DFT results

Calculations on a sheet of 1T-VTe2 in P-3m1 (5 layers) with optB86b-vdW yield an electron work function of 4.81 eV. Experimentally, VTe2 (P-3m1) has a work function of 4.7 eV (film, 1 layer, (001) face, 300 K, synchrotron photoemission).